First-principles data

AlGa₄YN₆ in P3m1
functional: PBEsol
remark: without LO-TO splitting
highest phonon wavenumber at q = 0 (without LO–TO splitting): 756 cm-1

SrSF in C2/m
functional: HSE06
remark: without LO-TO splitting
highest phonon wavenumber at q = 0 (without LO–TO splitting): 524 cm-1

Al₂NP in P3m1, +1.6% biaxial strain in the (11-20) plane
functional: PET-OMat-S (machine-learned potential)
remark: without LO-TO splitting
highest phonon wavenumber at q = 0 (without LO–TO splitting): 611 cm-1

AlGaIn₂Sb₄ in Pm
functional: PET-MAD-S 1.6 (machine-learned potential)
remark: without LO-TO splitting
highest phonon wavenumber at q = 0 (without LO–TO splitting): 303 cm-1

In₄NSb₃ in Amm2
functional: PBEsol
remark: without LO-TO splitting
highest phonon wavenumber at q = 0 (without LO–TO splitting): 438 cm-1

Fe2Pd3Cu in P4/mmm
functional: EAM (force field)
remark: without LO-TO splitting
highest phonon wavenumber at q = 0 (without LO–TO splitting): 244 cm-1

Sn₇Se₅Te₂ in R3̄m, on the lattice of Pb7Se5Te2
functional: r2SCAN
remark: without LO-TO splitting
highest phonon wavenumber at q = 0 (without LO–TO splitting): 137 cm-1

ScLuTe₂BrCl in Pmm2
functional: HSE06+D3
remark: without LO-TO splitting
highest phonon wavenumber at q = 0 (without LO–TO splitting): 280 cm-1

Ga₄PAsSb₂ in P3m1
functional: PBEsol
remark: without LO-TO splitting
highest phonon wavenumber at q = 0 (without LO–TO splitting): 346 cm-1

PbFeF₆ in Fm3̄m
functional: PBEsol
remark: doubtful: the cells may be in different spin or electronic states, so their differences needn't come from the stated change; without LO-TO splitting
highest phonon wavenumber at q = 0 (without LO–TO splitting): 475 cm-1

Au2SnGeBr6 in R-3
functional: MACE-MPA-0+D3(BJ) (machine-learned potential)
remark: without LO-TO splitting
highest phonon wavenumber at q = 0 (without LO–TO splitting): 158 cm-1

HfGa₂MgO₆ in R3, +1.2% uniaxial strain along [11-20]
functional: PBEsol
remark: without LO-TO splitting
highest phonon wavenumber at q = 0 (without LO–TO splitting): 667 cm-1

SnLa₂MgO₆ in R3̄, +1.6% uniaxial strain along [0001]
functional: HSE06
remark: without LO-TO splitting
highest phonon wavenumber at q = 0 (without LO–TO splitting): 683 cm-1
experiment: unstrained SnLa2MgO6 (P21/c): highest zone-centre phonon = 668.6 cm⁻¹ (powder, Raman)

Ba2MnO3 in Immm
functional: HSE06
remark: without LO-TO splitting
highest phonon wavenumber at q = 0 (without LO–TO splitting): 481 cm-1

RhMg₂Sr in R3m
functional: SevenNet-l3i5 (machine-learned potential)
remark: without LO-TO splitting
highest phonon wavenumber at q = 0 (without LO–TO splitting): 302 cm-1

GaNa₂LuS₄ in I4̄
functional: PET-OMat-S (machine-learned potential)
remark: without LO-TO splitting
highest phonon wavenumber at q = 0 (without LO–TO splitting): 340 cm-1

Au₄CaSb in F4̄3m
functional: PBEsol
remark: without LO-TO splitting
highest phonon wavenumber at q = 0 (without LO–TO splitting): 202 cm-1

NaLiGeF6 in P312
functional: PBEsol
remark: without LO-TO splitting
highest phonon wavenumber at q = 0 (without LO–TO splitting): 588 cm-1

Li₄AgNBr₂ in R3̄m
functional: r2SCAN
remark: without LO-TO splitting
highest phonon wavenumber at q = 0 (without LO–TO splitting): 666 cm-1

Ga₂GeSe in I4̄2d, at 2 GPa
functional: MACE-MPA-0+D3(BJ) (machine-learned potential)
remark: without LO-TO splitting
highest phonon wavenumber at q = 0 (without LO–TO splitting): 277 cm-1

KNS3 in R3m
functional: HSE06
remark: without LO-TO splitting
highest phonon wavenumber at q = 0 (without LO–TO splitting): 856 cm-1

In₂AuBaGe in I4mm
functional: SevenNet-0 (machine-learned potential)
remark: without LO-TO splitting
highest phonon wavenumber at q = 0 (without LO–TO splitting): 132 cm-1

InIrFeTi in F4̄3m
functional: PBEsol
remark: without LO-TO splitting
highest phonon wavenumber at q = 0 (without LO–TO splitting): 228 cm-1

Mo₃Zr₃C₄ in C2
functional: PBEsol
remark: without LO-TO splitting
highest phonon wavenumber at q = 0 (without LO–TO splitting): 707 cm-1

Y₃As₂Bi in P3̄m1, +1.6% biaxial strain in the (0001) plane
functional: PBEsol
remark: without LO-TO splitting
highest phonon wavenumber at q = 0 (without LO–TO splitting): 195 cm-1

Sb4Se3 in R-3m, +2% uniaxial strain along [1-100]
functional: optPBE-vdW
remark: without LO-TO splitting
highest phonon wavenumber at q = 0 (without LO–TO splitting): 184 cm-1

TaKO₃ in R3̄
functional: r2SCAN
remark: without LO-TO splitting
highest phonon wavenumber at q = 0 (without LO–TO splitting): 791 cm-1
experiment: TaKO3 (Pm-3m): highest zone-centre phonon = 543 cm⁻¹ (powder, 300 K, infrared reflectivity)

CsBr₂ in C2/m, on the lattice of FrBr2
functional: r2SCAN
remark: without LO-TO splitting
highest phonon wavenumber at q = 0 (without LO–TO splitting): 219 cm-1

MnAg₂SiS₃Se in Cm
functional: PBEsol
remark: without LO-TO splitting
highest phonon wavenumber at q = 0 (without LO–TO splitting): 478 cm-1

Al₄CdAs₄Te in R3m
functional: PBEsol
remark: without LO-TO splitting
highest phonon wavenumber at q = 0 (without LO–TO splitting): 363 cm-1

Ru₂Al₃ in P3̄m1
functional: PBEsol
remark: without LO-TO splitting
highest phonon wavenumber at q = 0 (without LO–TO splitting): 372 cm-1

MoVSe₄ in P6̄m2
functional: LDA
remark: without LO-TO splitting
highest phonon wavenumber at q = 0 (without LO–TO splitting): 347 cm-1